ScCu2NiB [P4/mmm], on the lattice of ScIr2NiB by PBEsol => theoretical band gap 0.00 eV
InAl3BSb5 [R3m] by r2SCAN => density ρ 4.774 g cm⁻³, average distance from each atom to its closest neighbor 2.580 Å, lattice parameter a 4.298 Å, c lattice constant 53.20 Å, average first-shell bond length around the Sb site 2.644 Å
TaV2SiC4 [P3m1] by r2SCAN => heat of formation -0.06 eV atom⁻¹
Ba2PtAgN [P4/mmm] by r2SCAN => average volume per atom 25.8 A^3/atom
Ti2Ru3P2 [R3m] by r2SCAN-L => average volume per atom 14.3 A^3/atom
antifluorite Na2Se by PBEsol => average volume per atom 25.8 A^3/atom [experiment: volume = 26.31 Å³/atom (diffraction)]
CdLaCuGa2 [I-4m2] by PBEsol => K0 84 GPa
Cd2OSe [P3m1], pressurized to 1 GPa by LDA (remark: without LO-TO splitting) => ω_max(Γ) 421 cm⁻¹
CdIn2SiAs3P [Cm] by HSE06 => density ρ 5.101 g cm⁻³, average distance from each atom to its closest neighbor 2.419 Å, lattice parameter a 8.420 Å, lattice parameter b 8.436 Å, c lattice constant 7.092 Å, β angle of the conventional unit cell 126.0 °
SrCaSc4O8 [F-43m], +0.75% equibiaxial strain in (110) by r2SCAN => E_strain 1.095 meV/atom, average in-plane normal stress (+ tensile, − compressive) 1.704 GPa
cotunnite-type CaF2 by HSE06+BSE => exciton binding energy (lowest direct state) 1.357 eV, excitation energy of the lowest-lying bright excitonic state 8.664 eV, refractive index n at 589 nm with electron-hole interaction 1.567 [experiment: CaF2 (Fm-3m): exciton binding energy = 1 eV (single crystal, from exciton peak to conduction band bottom, spectra accuracy about 0.6 eV, X-ray emission/quantum yield spectra), refractive index = 1.43 (typical value)]
LaSF [P6_3/mmc] by PBEsol => average volume per atom 18.9 A^3/atom [experiment: LaSF (P4/nmm): volume = 18.96 Å³/atom (diffraction)]
KCu3SSe [P3m1] by PBEsol => lowest zone-centre optic mode frequency (negative when imaginary) 64.73 cm⁻¹, mean clamped-ion dielectric constant 6.308, long-wavelength index of refraction (isotropic average) 2.512
YHfP2 [C2/m] by PET-MAD-S 1.6 (machine-learned potential) => average volume per atom 20.1 A^3/atom
FeCo2PdN [P4/mmm] by SCAN => DOS within ~0.2 eV of EF 0.555 states/eV per atom, degree of spin polarisation around EF -74.88 %, maximum local spin moment 3.027 μB
CaRuNiO6 [P312], using the BaRuNiO6 cell parameters by PBEsol (remark: without LO-TO splitting) => ω_max(Γ) 640 cm⁻¹
BeZnS2 [P3m1] by MACE-MPA-0 (machine-learned potential) => heat of formation -0.88 eV atom⁻¹
ZnAl2SnO6 [P-3m1] by HSE06+D3(BJ) => theoretical band gap 0.53 eV
antiperovskite Ca3SnO [Pm-3m], +0.75% equibiaxial strain in (111) by rev-vdW-DF2 (remark: without LO-TO splitting) => ω_max(Γ) 324 cm⁻¹
ZnLa2 [C2/c], using the MgLa2 cell parameters by MS2 => DOS within ~0.2 eV of EF 1.211 states/eV per atom
zinc-blende BeS [F-43m], -1.5% equibiaxial strain in (111) by HSE06 => theoretical band gap 4.05 eV [experiment: unstrained BeS (F-43m): band gap = 5.5 eV]
Hf2Si [I4/mcm], +2% strain applied along the [110] axis by M06-SX => theoretical band gap 0.00 eV
Ca2AlVO6 [Fm-3m] by r2SCAN (remark: doubtful) => reciprocal of the direction-averaged inverse hole effective mass 1.071 m₀
Hf5Al [Cmmm] by HSE06 => θD^el 266.7 K
Ta2O5 [Cmmm], -1% equibiaxial strain in (001) by PBEsol => lattice parameter a 3.807 Å, lattice parameter b 12.89 Å, c lattice constant 3.870 Å, density ρ 7.730 g cm⁻³, average distance from each atom to its closest neighbor 1.923 Å, minimum distance from Ta to its nearest neighbors 1.886 Å [experiment: unstrained Ta2O5 (rhombic): density = 8.2 g/cm³]
MgSn3S2Se2 [R-3m] by PET-OMAD-S (machine-learned potential) => average volume per atom 23.4 A^3/atom
stannite Cu2ZnSiTe4 [I-42m], +1.5% strain applied along the [110] axis by PBEsol => average volume per atom 26.1 A^3/atom
Cr3MnSn2 [P4mm] by LDA => average volume per atom 13.5 A^3/atom
Li3N [Pm-3m], +1.5% uniaxial strain along [001] by PET-MAD-S 1.6+D3(BJ) (machine-learned potential) => average volume per atom 14.3 A^3/atom [experiment: unstrained Li3N (P6/mmm): volume = 11.36 Å³/atom (diffraction)]
AuGaTe2 [I-42d] by PBEsol => elastic tensor component C44 27.28 GPa, Poisson's ratio (Voigt–Reuss–Hill average) 0.334, longitudinal wave speed cL in a polycrystal 3.345 km s⁻¹, transverse sound velocity vt of the polycrystalline aggregate 1.669 km s⁻¹, θD^el 180.4 K
HfS3 [P2_1/m], +1.5% strain applied along the [010] axis by SOGGA11-X => theoretical band gap 3.78 eV [experiment: unstrained HfS3 (ZrSe3 type, P21/m): optical gap = 1.95 eV (diffuse reflectance spectroscopy)]
In2O [P6_3mc] by r2SCAN+rVV10 => average volume per atom 19.4 A^3/atom